Calculations on AlLa (space group P6_3/mmc) with DFT-HSE06 (remark: doubtful) yield a D(E) averaged from about 0.2 eV below to about 0.2 eV above EF of 0.707 states/eV per atom.

With SevenNet-0 (machine-learned potential), we obtain for FeNi (space group C2/m) an average volume per atom of 11.3 Å³/atom. In the lab, FeNi (P4/mmm) shows a volume of 11.49 Å³/atom (diffraction).

Calculations on Al3In3NP5 (space group P3m1) (under 4.5 GPa pressure) with DFT-PBEsol yield a min. optical phonon freq. at Γ (imag. as negative) of 34.44 1/cm.

With DFT (LDA), we obtain for Mo2YLaB2N2 (space group P4mm) a D(E) averaged from about 0.2 eV below to about 0.2 eV above EF of 0.237 states/eV per atom.

Calculations on ordered In0.25Ga0.25Al0.5P0.75As0.25 (space group Cm) with GFN1-xTB (tight binding) yield an average volume per atom of 22.7 Å³/atom.

With DFT (LDA), we obtain for CaGe3S4 (space group Pm) ((010) in-plane biaxial strain of +2.4%) a half-trace of the in-plane stress tensor (compression negative) of 1.751 GPa.

Calculations on A15 Mo3Si (space group Pm-3n) with DFT (LDA) yield a D(E) averaged from about 0.4 eV below to about 0.4 eV above EF of 0.441 states/eV per atom.

With DFT-HSE06, we obtain for LaZn2S3 (space group P-3m1) a min. optical phonon freq. at Γ (imag. as negative) of -60.58 1/cm.